Calculated properties

1. CGa2Ti6 (P4/mmm, No. 123), V_Ti^{0} defect (12-fold site), supercell of 36 atoms: HSE06 D(E) averaged from about 0.4 eV below to about 0.4 eV above EF 0.628 states/eV per atom
2. ordered MoTa1.5Nb0.5AlC3 (Pm, No. 6): PBEsol E_f -0.25 eV per atom
3. Ni3Sn-type Pt3U: HISS computed band-gap energy 0.00 eV; vs experiment: band gap = 0 eV (a metal, no gap)
4. Cd2PbSe4Zn(010) surface (Cm, No. 8), t_film = 6.4 Å: LDA computed band-gap energy 1.49 eV
5. CaS3Sn2 (I4/mmm, No. 139): PBEsol Voigt–Reuss–Hill shear modulus 33.24 GPa, polycrystalline Young's modulus (Hill) 84.22 GPa, c11 106.2 GPa, c12 57.65 GPa, c13 16.96 GPa, c33 146.0 GPa
6. indium antimonide-IV(110) surface (Cmcm, No. 63), t_film = 4.3 Å: PBEsol (remark: doubtful: the cells may differ in a second way, such as a distortion that only some of them made, so their differences needn't come from the stated change) D(E) averaged from about 0.2 eV below to about 0.2 eV above EF 0.544 states/eV per atom
7. BBa2BrO3 (P-3m1, No. 164): r²SCAN lattice parameter a 5.529 Å, cell length c 11.06 Å; vs experiment: a = 5.516, c = 11.019 Å
8. keatite (SiO2) (P43212), F substituting for O (site 1 of 3), 1 in 24: PBEsol (remark: doubtful: differences from other cells or methods may come from unequal k-meshes, smearings or other settings) maximum local spin moment 0.137 Bohr magnetons